Simulation summary

r²SCAN run on Hf2ZrN (Cmmm), (010) surface finished: γ_surf = 2.57 J/m^2
r²SCAN run on Ba2 Fe13 Y8 (P-3m1) finished: volume per atom = 23.2 A^3/atom
the study of a defect (r2SCAN, against HSE06's band edges, with one trapped carrier's self-interaction removed) run on Al5 Cu1 Ga4 N32 V8 Zn14 (P1), Li-for-Zn substitution (Li_Zn) finished: E_form (mid-gap Fermi level, growth conditions favoring the defect) = 0.47 eV
HSE06 run on RbCu2VS4 (Ama2) finished: calculated bandgap = 2.15 eV [observed: band gap = 1.45 eV (optical measurement)]